## Co3Ni2Si10 (cobalt nickel silicide) (No. 12), -1% [100] uniaxial strain
r2SCAN meta-GGA results
average volume per atom: 12.5 Å³/atom

## Cu2FeSnS4 (Fmm2), +1.5% biaxial strain in the (001) plane
DFT (PBE) results
average volume per atom: 20.3 Å³/atom
observed: unstrained Cu2FeSnS4 (P-42m): volume = 19.84 Å³/atom (diffraction)

## hafnium titanate (No. 119)
DFT (PBE) results
average volume per atom: 12.8 Å³/atom

## Mg2Zn3O5 (R3m), +2.4% biaxial strain in the (0001) plane
rigid-ion Morse (force field) results
average volume per atom: 12.2 Å³/atom

## Sc3Y2N5 (I4/mmm)
DFT (PBEsol) results
average volume per atom: 12.5 Å³/atom

## omega-tantalum
DFT (PBEsol) results
average volume per atom: 18.1 Å³/atom
observed: Ta (P-421m): volume = 18.44 Å³/atom (295 K, diffraction)

## ScGa3O6 (scandium gallium oxide) (No. 8), biaxially strained by +2% in the (001) plane
DFT (PBEsol) results
average volume per atom: 10.8 Å³/atom

## intermetallic EuAg5 (No. 191), biaxially strained by +0.5% in the (0001) plane
PET-OMat-S (machine-learned potential) results
average volume per atom: 22.0 Å³/atom
observed: unstrained EuAg5 (P6/mmm): volume = 21.17 Å³/atom (diffraction)

## ZnSnO2 (zinc tin oxide) (No. 99)
rev-vdW-DF2 results
average volume per atom: 17.2 Å³/atom

## LiPtF6 (lithium platinum fluoride) (No. 148)
DFT (PBE) results
average volume per atom: 12.8 Å³/atom

## Cs2Sn4Cl5Br5 (Cm)
DFT (PBE) results
average volume per atom: 35.9 Å³/atom

## LuBiAl2O6 (R3), +1.2% biaxial strain in the (0001) plane
SevenNet-0 (machine-learned potential) results
average volume per atom: 11.0 Å³/atom

## zinc-blende cadmium telluride (No. 216)
DFT (PBE) results
average volume per atom: 36.2 Å³/atom
observed: volume = 34.01 Å³/atom (diffraction)

## Pt3NiSi4 (platinum nickel silicide) (No. 11)
DFT (PBEsol) results
average volume per atom: 14.1 Å³/atom

## Cs3TiF7 (cesium titanium fluoride) (No. 127), biaxially strained by -2.4% in the (001) plane
DFT (PBE) results
average volume per atom: 21.1 Å³/atom
observed: unstrained Cs3TiF7 (P4/mbm): volume = 20.60 Å³/atom (diffraction)

## GaAlNAs (No. 25), -3% [001] uniaxial strain
PET-OMAD-S (machine-learned potential) results
average volume per atom: 15.9 Å³/atom